Simulation summary

## Cd4Mg3ZnS2Te6 (space group Cm)
DFT-HSE06 results
calculated E_gap: 1.79 eV

## triclinic Ti2Co3NiSiGe3 (space group P1, No. 1), -1% uniaxial strain along [100]
DFT-HSE06 results
calculated E_gap: 0.00 eV

## orthorhombic Ti3Sn, at 8 GPa
DFT (LDA) results
density of electronic states g(E) within roughly 0.2 eV on either side of the Fermi level: 0.857 states/eV per atom

## monoclinic Nb2TaMo6 (space group C2/m, No. 12), -4.5% uniaxial strain along [100]
AM05 results
density of electronic states g(E) within roughly 0.2 eV on either side of the Fermi level: 0.521 states/eV per atom

## Sc5SeO4 (space group R-3m)
r²SCAN+D3(BJ)-ATM results
density of electronic states g(E) within roughly 0.2 eV on either side of the Fermi level: 0.482 states/eV per atom

## monoclinic LaInCuTeSe2 (space group Pm, No. 6)
DFT-r2SCAN results
E_f: -1.00 eV/atom

## triclinic C6H10Cl4N4Pd (space group P-1, No. 2)
rVV10 results
G_Hill: 6.04 GPa
polycrystalline Young's modulus (Hill): 15.95 GPa
Poisson's ratio from the Hill-averaged bulk and shear moduli: 0.320

## orthorhombic Sc3FeO6 (space group Cmc2_1, No. 36), spins ferromagnetic
LAK results
calculated E_gap: 2.53 eV

## monoclinic NbAs2 (niobium diarsenide) (space group C2/m, No. 12), +2.4% biaxial strain in the (001) plane
BEEF-vdW results
strain energy: 16.05 meV/atom
average in-plane normal stress (+ tensile, − compressive): 5.556 GPa

## coronene (C24H12), at 4 GPa
HSE06+D3 results
calculated lowest direct bandgap: 2.986 eV
experiment: C24H12 (P21/c): optical gap = 2.8 eV (film, 100 nm, electron energy-loss spectroscopy)

## trigonal CrVMoN3 (space group P3m1, No. 156)
SOGGA11 results
remark: doubtful
volume: 9.1 Å³ per atom

## tetragonal Sr2CaNAs (space group P4/mmm, No. 123)
PET-OMat-S (machine-learned potential) results
volume: 25.2 Å³ per atom

## monoclinic NbOBrI2 (space group C2/m, No. 12)
DD-PBE0 results
calculated lowest direct bandgap: 1.546 eV

## trigonal CdHfN2 (space group P3m1, No. 156)
DFT-PBEsol results
elastic Debye temperature θD: 356.1 K

## cubic Sc2PdCu (space group Fm-3m, No. 225)
DFT-HSE06 results
single-crystal elastic constant C44: 41.16 GPa
Poisson's ratio from the Hill-averaged bulk and shear moduli: 0.331
speed of sound (longitudinal, polycrystalline): 5.057 km/s
speed of sound (shear waves, polycrystal): 2.544 km/s
elastic Debye temperature θD: 325.8 K

## monoclinic ordered ScNbFeSi0.5Ge1.5 (space group Cm, No. 8)
PBEsol+SOC results
density of electronic states g(E) within roughly 0.2 eV on either side of the Fermi level: 0.709 states/eV per atom

## orthorhombic Sc2Pt3Pd3 (space group Pmmm, No. 47)
DFT-PBEsol results
volume: 15.4 Å³ per atom

## KPN2 (space group Fd-3m)
DFT-PBEsol results
remark: doubtful
hole effective mass (harmonic mean over directions): 0.707 m_e

## rock-salt aluminum nitride
CHGNet 0.3.0+D3(BJ) (machine-learned potential) results
volume: 8.1 Å³ per atom
experiment: AlN (P63mc): volume = 10.43 Å³/atom (diffraction)

## trigonal Sn3Se2Te (space group P-3m1, No. 164), started as P3m1
r²SCAN+rVV10 results
E_f: -0.38 eV/atom

## monoclinic Li2GeTe3 (space group Cc, No. 9)
DFT-HSE06 results
remark: doubtful: it includes the strain energy of another functional's geometry
total energy with respect to the Imm2-ordered phase: 15.00 meV/atom

## rhombohedral V2Ti3Hf2N7 (space group R3m, No. 160)
PET-OMat-S (machine-learned potential) results
minimum optical phonon frequency ω_min at the Γ point (imaginary modes negative): 78.40 cm-1

## tetragonal Ag2Cu2TiS4 (space group I-42m, No. 121)
DFT (LDA) results
electron effective mass: 1.02 m_e

## orthorhombic CO2 (carbon dioxide) (space group Pbcn, No. 60)
SCAN results
remark: doubtful: it includes the strain energy of another functional's geometry
total energy with respect to the Cmce structure: 5.00 meV/atom

## Ba2HfOS3 (space group Immm), -0.5% biaxial strain in the (001) plane
SevenNet-0 (machine-learned potential) results
volume: 24.3 Å³ per atom

## tetragonal In2Te3 (indium(III) telluride) (space group I4_1md, No. 109)
r²SCANh results
calculated E_gap: 2.01 eV
experiment: In2Te3 (F-43m): band gap = 1.0 eV (298 K)

## tetragonal ordered PbS0.25Se0.25Te0.5 (space group P4/mmm, No. 123)
DFT-r2SCAN results
hole effective mass (harmonic mean over directions): 0.107 m_e

## monoclinic Pt16BiAs (space group C2/m, No. 12)
PET-OMat-S (machine-learned potential) results
remark: without LO-TO splitting
highest-frequency Γ mode without LO–TO splitting: 171 cm-1

## Ba2Au2Sn (space group C2/c)
DFT-PBEsol results
B0: 47 GPa

## ZrTiAs2Se2 (space group Imm2)
LDA (VWN) results
density of electronic states g(E) within roughly 0.4 eV on either side of the Fermi level: 0.235 states/eV per atom

## orthorhombic MgV2O5 (space group Cmcm, No. 63), +2.4% uniaxial strain along [001]
DFT-PBEsol results
hole effective mass (harmonic mean over directions): 5.101 m_e
largest local magnetic moment (spin contribution): 0.985 μ_B
strain energy: 2.180 meV/atom
applied uniaxial stress (σ > 0 for tension): 2.453 GPa

## monoclinic Ag2HgSnS2Se2 (space group C2, No. 5)
DFT-PBEsol results
E_f: -0.22 eV/atom